Simulation summary

Calculations on SiGe (Imm2, no. 44) (-0.8% equibiaxial strain in (001)) with GFN1-xTB (tight binding) yield a lowest optical phonon frequency at Γ (imaginary shown as negative) of 80.46 cm^-1.
With DFT-PBEsol, we obtain for Be$_3$MgS$_3$Se (P3m1, no. 156) a heat of formation of -1.03 eV/atom.
Calculations on LiScTe2 (P-3m1) with DFT-r2SCAN yield a lowest optical phonon frequency at Γ (imaginary shown as negative) of 95.50 cm^-1.
With DFT-r2SCAN, we obtain for YRh2Sn (I4/mmm) a lattice constant a of 4.495 Å, a lattice parameter c of 7.127 Å, a crystal density of 9.536 g/cm3 and a mean NN distance of 2.868 Å.
With DFT-PBEsol, we obtain for YFe$_2$SiGe (I4mm, no. 107) (remark: doubtful) a net magnetization of 0.03 μB/atom.
Calculations on lanthanum tantalate (LaTaO$_4$) (I4$_1$/a, no. 88) (+2.4% equibiaxial strain in (001)) with PET-OMat-S (machine-learned potential) yield a lowest optical phonon frequency at Γ (imaginary shown as negative) of 78.02 cm^-1.
With DFT-HSE06, we obtain for LaGa (P21/m) a mean density of states in a window of roughly ±0.4 eV centred on E$_F$ of 0.709 states/eV per atom.
Calculations on PbSe2 (Pa-3) (+2.4% biaxial strain in the (111) plane) with GFN1-xTB (tight binding) yield an average volume per atom of 27.8 Å3/atom.
With PET-OMAD-S (machine-learned potential), we obtain for SrLuAgS$_3$ (Cmcm, no. 63) a Debye temperature from elastic wave velocities of 221.2 K.
With HISS, we obtain for HfPtS$_2$ (R$\bar{3}$m, no. 166) a computed VBM–CBM gap of 0.00 eV.
Calculations on Ba$_4$Si$_2$SeS$_7$ (P1, no. 1) with DFT-r2SCAN yield a nearest-neighbor distance averaged over S atoms of 2.127 Å.
With DFT-PBEsol, we obtain for AgAs2Ca2Cu (P-6m2) (fixed Sr2AgCuAs2 cell) a lowest optical phonon frequency at Γ (imaginary shown as negative) of 41.43 cm^-1.
With DFT-PBEsol, we obtain for Rb$_2$MgO$_2$ (Ibam, no. 72) a computed minimum direct band gap of 2.939 eV.
With SevenNet-l3i5 (machine-learned potential), we obtain for Ta$_2$WNi (P4/mmm, no. 123) (remark: without LO-TO splitting) a highest Γ-point phonon frequency of 162 cm^-1.
Calculations on Ti$_4$NiPt$_3$Ge$_4$ (P$\bar{4}$3m, no. 215) with DFT (LDA) yield an effective mass of electrons of 1.23 m_0.
Calculations on cobalt sulfarsenide (CoAsS) (Pmn2$_1$, no. 31) with HSE12s yield an average volume per atom of 14.7 Å3/atom. In the lab, CoAsS (Pca21) shows a volume of 14.49 Å³/atom (diffraction).
With HSE12s, we obtain for NbNiSn (F-43m) (at 4.5 GPa) an average volume per atom of 17.0 Å3/atom.
With DFT-PBEsol, we obtain for VPbO$_2$ (R$\bar{3}$m, no. 166) a mean density of states in a window of roughly ±0.2 eV centred on E$_F$ of 0.978 states/eV per atom, a mean Fermi speed of 2.194 10⁵ m/s, a spin polarisation in the vicinity of the Fermi level of 89.82 % and a max. atomic spin moment m$_s$ of 1.482 μ_B.
Calculations on Nb$_2$WMo (Fm$\bar{3}$m, no. 225) with DFT-HSE06 (remark: without LO-TO splitting) yield a highest Γ-point phonon frequency of 253 cm^-1.
Calculations on RbLiSnCl$_6$ (P312, no. 149) (under an applied pressure of 4 GPa) with DFT-r2SCAN yield a computed minimum direct band gap of 3.554 eV.
With HSE03, we obtain for LuAgOSe (P4/nmm, no. 129) a computed minimum direct band gap of 1.615 eV.
Calculations on AlBiCl$_6$ (P312, no. 149) with rVV10 yield a K$_0$ of 15 GPa.
Calculations on wurtzite boron phosphide (P6$_3$mc, no. 186) (+1.5% equibiaxial strain in (11$\bar{2}$0)) with GFN1-xTB (tight binding) (remark: without LO-TO splitting) yield a highest Γ-point phonon frequency of 776 cm^-1. Experimentally, unstrained BP (zinc blende, F-43m) has a highest zone-centre phonon of 794 cm⁻¹ (300 K, Raman scattering).
Calculations on VHfS$_4$ (P$\bar{6}$m2, no. 187) with MS-B86bl yield a mean density of states in a window of roughly ±0.2 eV centred on E$_F$ of 0.124 states/eV per atom, a spin polarisation in the vicinity of the Fermi level of 56.25 % and a max. atomic spin moment m$_s$ of 1.121 μ_B.
Calculations on TiNb4CN4 (P3m1) with DFT-PBEsol yield a K$_0$ of 312 GPa.
Calculations on MoSi2-type Au$_2$Al (+1% equibiaxial strain in (001)) with DFT-HSE06 yield a computed VBM–CBM gap of 0.00 eV. As measured, unstrained Au2Al (phase not stated) has a band gap of 0 eV (metallic, no gap).
With SevenNet-l3i5 (machine-learned potential), we obtain for Sn7Ge6Pb3 (Pm) a Debye temperature from elastic wave velocities of 130.7 K.
Calculations on AgCuSn (Cc, no. 9) with DFT (LDA) (remark: doubtful: it includes the strain energy of another functional's geometry) yield a heat of formation of 0.10 eV/atom.
Calculations on cobalt disilicide (CoSi$_2$) (P4/mmm, no. 123) with DFT-PBEsol yield a mean density of states in a window of roughly ±0.2 eV centred on E$_F$ of 0.599 states/eV per atom, a mean Fermi speed of 2.921 10⁵ m/s, a spin polarisation in the vicinity of the Fermi level of -19.12 % and a max. atomic spin moment m$_s$ of 0.114 μ_B.
Calculations on LuTa$_2$Ru$_3$ (P4/mmm, no. 123) with DFT-HSE06 yield a mean density of states in a window of roughly ±0.2 eV centred on E$_F$ of 0.590 states/eV per atom.
Calculations on Cu$_3$AsS$_4$ (Pmn2$_1$, no. 31) (-0.5% equibiaxial strain in (100)) with DFT-HSE06 (remark: doubtful: the result may owe much to the strain of another method's geometry) yield a computed minimum direct band gap of 0.995 eV. Experiment gives unstrained Cu3AsS4 (Pmn21) a smallest direct gap of 1.44 eV (optical and photocurrent spectra).
With DFT-r2SCAN, we obtain for V6AlZn (Amm2) a mean density of states in a window of roughly ±0.2 eV centred on E$_F$ of 0.869 states/eV per atom.